Computed values

At the GGA-PBEsol level, Hf2ZrTiO8 (Cmmm) (+1.2% biaxial strain in the (010) plane) shows an a-axis lattice constant of 6.818 Å, a length of lattice vector b of 6.704 Å, a lattice parameter c of 6.379 Å, a theoretical density of 7.109 g/cc, an average nearest-neighbor distance ⟨d$_{NN}$⟩ of 2.025 Å and a smallest first-neighbour distance of zirconium of 2.066 Å.
According to SevenNet-l3i5 (machine-learned potential), Ba$_{3}$Zr$_{2}$HfO$_{9}$ (P$\bar{3}$m1) has a bulk modulus K of 152 GPa.
According to GGA-PBEsol, tetragonal Ca2FeSnO6 (P4/mmm) (fixed Sr2FeSnO6 cell) has a maximum local spin moment of 2.807 μ_B.
In experiments on unstrained SiO2 (P42/mnm), the optical gap is 8.75 eV (single crystal, 290 K, optical absorption threshold). At the GGA-PBEsol level, β-quartz silicon dioxide (ε$_{biax}$ = -1.2% in the (0001) plane) shows a calculated smallest valence-to-conduction band gap at the same k-point of 5.684 eV.
At the PBE+D3(BJ) level, beta-tin-type InSb (I-4m2) (-0.8% biaxial strain in the (001) plane) shows a near-Fermi-level density of states (DOS, window half-width ≈ 0.2 eV) of 0.403 states/eV per atom, an average Fermi velocity of 11.96 10⁵ m/s and a ⟨σ$_{∥}$⟩ (tension positive) of -1.159 GPa.
According to PET-OMat-S (machine-learned potential), PtNiSi$_{2}$ (Pmc2$_{1}$) (ε$_{biax}$ = -2.4% in the (100) plane) has a V/N of 13.5 Å^3/atom.
According to GFN1-xTB (tight binding), TaNbMo$_{2}$S$_{8}$ (Pm) (-2.4% [010] uniaxial strain) has a near-Fermi-level density of states (DOS, window half-width ≈ 0.4 eV) of 0.552 states/eV per atom, a strain energy of 4.412 meV per atom and a σ (uniaxial, tension positive) of -3.957 GPa.
At the GGA-PBEsol level, MgAu$_{2}$ (Fd$\bar{3}$m) shows a formation enthalpy of -0.33 eV/atom.
According to GGA-PBE, TaHfCN (Pmm2) has a theoretical density of 13.46 g/cc, an average nearest-neighbor distance ⟨d$_{NN}$⟩ of 2.268 Å, an a-axis lattice constant of 2.889 Å, a length of lattice vector b of 3.077 Å, a lattice parameter c of 10.70 Å and a Hf-site bond length averaged over the 6 nearest neighbours of 2.319 Å.
According to GGA-PBEsol, TiWAlC (P$\bar{6}$m2) (P = 8 GPa) has a near-Fermi-level density of states (DOS, window half-width ≈ 0.2 eV) of 0.523 states/eV per atom.
At the optB88-vdW level, MoSeTe (P$\bar{6}$m2) shows a calculated smallest valence-to-conduction band gap at the same k-point of 0.388 eV.
According to rev-vdW-DF2, Os$_{2}$P$_{2}$NCl (Pc) (-2.25% [010] uniaxial strain) has a calculated electronic band gap of 0.15 eV.